formula & symmetry & functional & remark & result & experiment \\
\hline
orthorhombic PbSi$_2$CGe$_2$ & Imm2, #44 & SevenNet-l3i5 (machine-learned potential) & - & Hill-averaged shear modulus G$_H$ 21.86 GPa; VRH Young's modulus 58.79 GPa; Poisson's ratio (Voigt–Reuss–Hill average) 0.345; polycrystalline longitudinal elastic wave velocity v$_l$ 4.033 km s⁻¹; polycrystalline shear wave velocity 1.963 km s⁻¹; Debye temperature derived from elastic moduli 239.8 K & - \\
orthorhombic MnNbSi$_2$ & Pmn2$_1$, #31 & PET-OMat-S (machine-learned potential) & - & Hill-averaged shear modulus G$_H$ 79.25 GPa; VRH Young's modulus 205.3 GPa & - \\
ZrMoN2 & P3m1 & PET-OMat-S (machine-learned potential) & - & Hill-averaged shear modulus G$_H$ 132.4 GPa; VRH Young's modulus 339.0 GPa; elastic constant C$_{11}$ 376.2 GPa; elastic constant C$_{12}$ 123.3 GPa; elastic constant C$_{13}$ 221.6 GPa; elastic constant C$_{33}$ 518.9 GPa & - \\
Fe3SSe2 & P-3m1 & SevenNet-l3i5 (machine-learned potential) & - & Hill-averaged shear modulus G$_H$ 18.77 GPa; VRH Young's modulus 52.30 GPa; relative energy E$_{rel}$ (reference: P$\bar{6}$m2 ordering) 2.774 meV/atom & - \\
monoclinic NiPtIr$_2$Si$_4$ & Pm, #6 & SevenNet-0 (machine-learned potential) & - & Hill-averaged shear modulus G$_H$ 41.54 GPa; VRH Young's modulus 114.8 GPa; Poisson's ratio (Voigt–Reuss–Hill average) 0.382; polycrystalline longitudinal elastic wave velocity v$_l$ 4.418 km s⁻¹; polycrystalline shear wave velocity 1.934 km s⁻¹; Debye temperature derived from elastic moduli 269.6 K & - \\
orthorhombic Sn$_4$Cu & Ccce, #68 & PET-MAD-S 1.6 (machine-learned potential) & doubtful & Hill-averaged shear modulus G$_H$ 17.76 GPa; VRH Young's modulus 48.31 GPa; Poisson's ratio (Voigt–Reuss–Hill average) 0.360; polycrystalline longitudinal elastic wave velocity v$_l$ 3.366 km s⁻¹; polycrystalline shear wave velocity 1.574 km s⁻¹; Debye temperature derived from elastic moduli 180.6 K & - \\
monoclinic ordered Sn$_{0.75}$Ge$_{0.25}$O$_2$ & P2/m, #10 & PBE & - & Hill-averaged shear modulus G$_H$ 89.81 GPa; VRH Young's modulus 230.9 GPa; Poisson's ratio (Voigt–Reuss–Hill average) 0.286; polycrystalline longitudinal elastic wave velocity v$_l$ 6.785 km s⁻¹; polycrystalline shear wave velocity 3.717 km s⁻¹ & - \\
Cd2SeTe & R3m & BLYP & - & Hill-averaged shear modulus G$_H$ 12.90 GPa; VRH Young's modulus 34.50 GPa; energy relative to the P3m1 phase -4.25 meV/atom; Poisson's ratio (Voigt–Reuss–Hill average) 0.338; polycrystalline longitudinal elastic wave velocity v$_l$ 3.209 km s⁻¹; polycrystalline shear wave velocity 1.589 km s⁻¹ & - \\
trigonal Ag$_3$IBr$_2$ & P$\bar{3}$m1, #164 & MACE-MPA-0 (machine-learned potential) & - & Hill-averaged shear modulus G$_H$ 8.60 GPa; VRH Young's modulus 24.01 GPa; elastic constant C$_{11}$ 50.78 GPa; elastic constant C$_{12}$ 33.24 GPa; elastic constant C$_{13}$ 32.76 GPa; elastic constant C$_{33}$ 48.45 GPa & - \\
ZrGeO4 & P4/nbm & PBE+U+D3(BJ)-ATM & - & Hill-averaged shear modulus G$_H$ 74.20 GPa; VRH Young's modulus 200.3 GPa; Poisson's ratio (Voigt–Reuss–Hill average) 0.350; polycrystalline longitudinal elastic wave velocity v$_l$ 7.293 km s⁻¹; polycrystalline shear wave velocity 3.506 km s⁻¹ & - \\
rhombohedral Cu$_2$Pt$_3$Co$_3$ & R3m, #160 & EAM (force field) & - & Hill-averaged shear modulus G$_H$ 54.14 GPa; VRH Young's modulus 147.9 GPa; elastic constant C$_{11}$ 273.6 GPa; elastic constant C$_{12}$ 149.2 GPa; elastic constant C$_{13}$ 128.7 GPa; elastic constant C$_{33}$ 290.1 GPa & - \\
trigonal Zn$_2$Hg$_3$MgTe$_6$ & P3m1, #156 & PET-OMat-S (machine-learned potential) & - & Hill-averaged shear modulus G$_H$ 14.75 GPa; VRH Young's modulus 38.86 GPa; elastic constant C$_{11}$ 55.95 GPa; elastic constant C$_{12}$ 28.92 GPa; elastic constant C$_{13}$ 20.21 GPa; elastic constant C$_{33}$ 69.11 GPa & - \\
rhombohedral carborundum & R$\bar{3}$m, #166 & PBE & - & Hill-averaged shear modulus G$_H$ 160.7 GPa; VRH Young's modulus 376.4 GPa; elastic constant C$_{11}$ 456.6 GPa; elastic constant C$_{12}$ 73.39 GPa; elastic constant C$_{13}$ 43.75 GPa & SiC (phase not stated): shear modulus = 183 GPa (ceramic, pressureless sintered, density 3163 kg/m3); SiC (α (mainly 6H), P63mc): Young's modulus = 410 GPa (ceramic, 99.3% dense, sintered with 3700 ppm B, minor graphite) \\
wurtzite InSb & P63mc & PET-MAD-S 1.6+D3(BJ) (machine-learned potential) & - & Hill-averaged shear modulus G$_H$ 20.35 GPa; VRH Young's modulus 53.08 GPa; elastic constant C$_{11}$ 75.10 GPa; elastic constant C$_{12}$ 34.39 GPa; elastic constant C$_{13}$ 24.86 GPa; elastic constant C$_{33}$ 88.76 GPa & InSb (F-43m): shear modulus = 22.1 GPa (isotropic average of measured elastic constants); InSb (zincblende, F-43m): Young's modulus = 61.9 GPa (isotropic polycrystal average) \\
orthorhombic AgNi$_2$Mn$_3$P$_3$ & Amm2, #38 & MACE-MPA-0 (machine-learned potential) & - & Hill-averaged shear modulus G$_H$ 39.08 GPa; VRH Young's modulus 102.4 GPa & - \\
CdZnSnO4 & Pmma & MACE-MPA-0+D3(BJ) (machine-learned potential) & - & Hill-averaged shear modulus G$_H$ 46.40 GPa; VRH Young's modulus 125.1 GPa; Poisson's ratio (Voigt–Reuss–Hill average) 0.348; polycrystalline longitudinal elastic wave velocity v$_l$ 5.518 km s⁻¹; polycrystalline shear wave velocity 2.666 km s⁻¹; Debye temperature derived from elastic moduli 378.5 K & - \\
3R-WS2 & R3m & LDA & - & Hill-averaged shear modulus G$_H$ 54.10 GPa; VRH Young's modulus 129.8 GPa; elastic constant C$_{11}$ 268.4 GPa; elastic constant C$_{12}$ 61.77 GPa; elastic constant C$_{13}$ 19.86 GPa & WS2 (P63/mmc): Young's modulus = 302.4 GPa (monolayer) \\
monoclinic ordered GaP$_{0.625}$As$_{0.375}$ & Pm, #6 & PET-OMat-S (machine-learned potential) & - & Hill-averaged shear modulus G$_H$ 43.71 GPa; VRH Young's modulus 107.9 GPa & - \\
orthorhombic Sn$_3$Ge$_2$Si & Imm2, #44 & PET-OMat-S (machine-learned potential) & - & Hill-averaged shear modulus G$_H$ 31.40 GPa; VRH Young's modulus 77.10 GPa & - \\
AlGa2SbAs2 & P3m1 & PET-MAD-S 1.6 (machine-learned potential) & - & Hill-averaged shear modulus G$_H$ 36.01 GPa; VRH Young's modulus 89.99 GPa; elastic constant C$_{11}$ 112.9 GPa; elastic constant C$_{12}$ 36.33 GPa; elastic constant C$_{13}$ 28.54 GPa; elastic constant C$_{33}$ 126.3 GPa & - \\
rhombohedral NiCo$_3$Ru$_3$ & R3m, #160 & MACE-MPA-0 (machine-learned potential) & - & Hill-averaged shear modulus G$_H$ 130.4 GPa; VRH Young's modulus 329.0 GPa; elastic constant C$_{11}$ 456.7 GPa; elastic constant C$_{12}$ 157.2 GPa; elastic constant C$_{13}$ 113.8 GPa; elastic constant C$_{33}$ 396.3 GPa & - \\
monoclinic Ru$_4$YLaSb$_4$ & C2/m, #12 & MACE-MPA-0 (machine-learned potential) & - & Hill-averaged shear modulus G$_H$ 32.49 GPa; VRH Young's modulus 88.88 GPa; Poisson's ratio (Voigt–Reuss–Hill average) 0.368; polycrystalline longitudinal elastic wave velocity v$_l$ 4.229 km s⁻¹; polycrystalline shear wave velocity 1.934 km s⁻¹; Debye temperature derived from elastic moduli 233.8 K & - \\
orthorhombic InLi$_2$ & Cmcm, #63 & PET-OMat-S (machine-learned potential) & - & Hill-averaged shear modulus G$_H$ 21.21 GPa; VRH Young's modulus 50.73 GPa; Poisson's ratio (Voigt–Reuss–Hill average) 0.196; polycrystalline longitudinal elastic wave velocity v$_l$ 3.838 km s⁻¹; polycrystalline shear wave velocity 2.361 km s⁻¹; Debye temperature derived from elastic moduli 292.1 K & - \\
tetragonal PbBaCs$_2$Cl$_6$ & P4/mmm, #123 & MACE-MPA-0+D3(BJ) (machine-learned potential) & - & Hill-averaged shear modulus G$_H$ 8.81 GPa; VRH Young's modulus 23.19 GPa; elastic constant C$_{11}$ 49.79 GPa; elastic constant C$_{12}$ 6.73 GPa; elastic constant C$_{13}$ 6.19 GPa; elastic constant C$_{33}$ 51.95 GPa & - \\